formula  space group  system  measured  method  remark  result
BaAuNiSn2  -  (100) film, about 9 Å thick (on the ordered crystal's own axes), with In for the outermost Sn  -  DFT (PBEsol)  -  average DOS within approximately ±0.2 eV of the Fermi level 0.617 states/eV per atom
monoclinic CaZnF$_5$  C2/c  -  -  N12  -  average DOS within approximately ±0.4 eV of the Fermi level 1.040 states/eV per atom
wurtz-stannite Li$_2$CdGeS$_4$(110) surface  -  film thickness 10.2 Å  bulk Li2CdGeS4 (Pmn21): band gap 3.15 eV  TASK  -  calculated smallest direct gap 3.921 eV
hexagonal YInO$_3$  P6$_3$cm  Si$_\text{O}$ center (site 3 of 4), 1 of 18 replaced  -  r2SCAN+D3(BJ)-ATM  -  energy of substitution 9.0 eV
Ti2Ni2CuAl5  P4/mbm  -  -  EAM (force field)  -  frequency of the lowest Γ-point optical mode (negative values denote imaginary frequencies) 38.20 cm-1
La2Mo2O7  I41/amd  N substituting for O (next to 4 La), 1 in 28  -  hybrid DFT (HSE06)  -  spin polarisation near the Fermi level 100 %; total spin moment per cell 15 μ_B
rhombohedral MnHgTe$_2$  R$\bar{3}$m  -  -  DFT (LDA)  -  average DOS within approximately ±0.2 eV of the Fermi level 0.375 states/eV per atom; average electron speed at the Fermi level 6.165 10⁵ m/s; spin polarisation near the Fermi level 34.31 %; largest local magnetic moment (spin contribution) 3.629 μ_B
tetragonal Fe$_5$Co$_4$(110) surface  I4/mmm  film thickness 5.9 Å  -  DFT (PBEsol)  -  average DOS within approximately ±0.2 eV of the Fermi level 0.896 states/eV per atom; spin polarisation near the Fermi level -55.15 %; largest local magnetic moment (spin contribution) 2.757 μ_B
Cu2Sb2S5  -  Ti substituting for Sb in a sheet, 1 in 8  -  DFT (r2SCAN)  -  electron work function 6.0 eV
TaSiP  P4/nmm  (100) surface, 10.2 Å film  -  DFT (LDA)  -  average DOS within approximately ±0.2 eV of the Fermi level 0.350 states/eV per atom
TiBr2I  Amm2  neutral O interstitial, 32-atom cell  -  HSE12s  doubtful  calculated widest band gap in the vicinity of the Fermi level 1.467 eV
YAgOSe  R-3m  (11-20) surface, 7.9 Å film  -  HISS  -  CBM depth below vacuum 3.5 eV
orthorhombic Mn$_2$PdAu$_3$  Cmmm  V$_\text{Mn}^{0}$ center, supercell size: 36 atoms  -  DFT (PBEsol)  -  average DOS within approximately ±0.4 eV of the Fermi level 0.493 states/eV per atom; spin polarisation near the Fermi level -0.54 %; total spin moment per cell 4.371 μ_B; largest local magnetic moment (spin contribution) 4.064 μ_B
tetragonal Fe$_4$Pd$_4$Ni(100) surface  I4/mmm  film thickness 8.0 Å  -  DFT (r2SCAN)  -  electron work function 4.3 eV
rhombohedral Ag$_9$PdCu$_6$  R3m  intermediate defect pair  -  SG4  doubtful: it includes the strain energy of another functional's geometry  pair binding energy (negative = bound) 0.016 eV
orthorhombic MgPb$_2$SSe$_2$(010) surface  Imm2  film thickness 11.8 Å  -  DFT (PBEsol)  -  ionization energy 4.2 eV
CaPdZn2Ge  Imm2  (100) surface, 4.1 Å film  -  TASK  -  electron work function 3.6 eV
tetragonal K$_2$LiScCl$_6$  I4/m  Ba$_\text{K}$ center, 1 of 10 replaced  -  PET-OMat-S+D3(BJ) (machine-learned potential)  -  energy of substitution -1.6 eV
TiTaCo2Al4  Pmm2  Nb substituting for Ta, 1 in 4  -  DFT (r2SCAN)  -  average DOS within approximately ±0.4 eV of the Fermi level 0.464 states/eV per atom
monoclinic ZrS$_2$(100) surface  P2$_1$/m  film thickness 9.6 Å  bulk ZrS2 (phase not stated): band gap 1.68 eV (indirect)  hybrid DFT (HSE06)  -  calculated E$_g$ 1.9 eV
triclinic BaNi$_3$Ga$_2$(100) surface  P$\bar{1}$  film thickness 8.2 Å  -  SOGGA  -  electron work function 2.9 eV
hexagonal BaSi$_2$  P6/mmm  -  -  rSCAN  -  average DOS within approximately ±0.4 eV of the Fermi level 0.517 states/eV per atom
tetragonal La$_2$Pd$_2$Sn(100) surface  P4/mbm  film thickness 15.6 Å  -  hybrid DFT (HSE06)  doubtful: it includes the strain energy of another functional's geometry  specific surface energy 1.1 J m-2
orthorhombic Ba$_2$SrTi$_3$O$_9$  Cmm2  V$_\text{O}^{0}$ center (site 4 of 4), 30-site supercell, all Δμ = 0 relative to the elemental phases  -  MACE-MPA-0 (machine-learned potential)  -  E$_{form}$ 5.0 eV
Ca2Ir4ZnP3  P-4m2  neutral P vacancy (5-fold site), 30-atom cell, from the pure elements  -  r2SCAN+D3(BJ)  doubtful: it includes the strain energy of another functional's geometry  E$_{form}$ 3.4 eV
CoNi5In2  I4/mmm  -  -  hybrid DFT (HSE06)  doubtful: it includes the strain energy of another functional's geometry  enthalpy of mixing ΔH$_{mix}$ from the Pm$\bar{3}$m end members Ni$_3$In and Co$_3$In 19.09 meV/atom
hexagonal Nb$_4$NiInC$_2$(11$\bar{2}$0) surface  P$\bar{6}$m2  film thickness 7.8 Å  -  DFT (r2SCAN)  -  electron work function 3.6 eV
cubic MgBeHg$_6$S$_8$  F$\bar{4}$3m  -  -  DFT (PBEsol)  -  calculated E$_g$ 0.4 eV
Ra2LuSbO6  Fm-3m  K substituting for Ra, 1 in 8  -  DFT (r2SCAN)  -  a-axis length 8.439 Å; average distance from the dopant site to its 12 nearest neighbors 3.014 Å; ΔV/V (per-atom volumes) -0.607 %
monoclinic CaV$_3$O$_8$(110) surface  C2/m  film thickness 14.0 Å  -  DFT (r2SCAN)  -  ionization energy 5.3 eV
2H-SiC  P6$_3$mc  -  SiC (cubic, F-43m): bulk modulus 210 GPa (293 K, polycrystal average from single-crystal data)  PET-MAD-S 1.6 (machine-learned potential)  -  bulk modulus B 206 GPa
trigonal GaPbIO$_6$(11$\bar{2}$0) surface  P312  film thickness 7.8 Å  -  DFT (PBEsol)  -  ionization energy 7.1 eV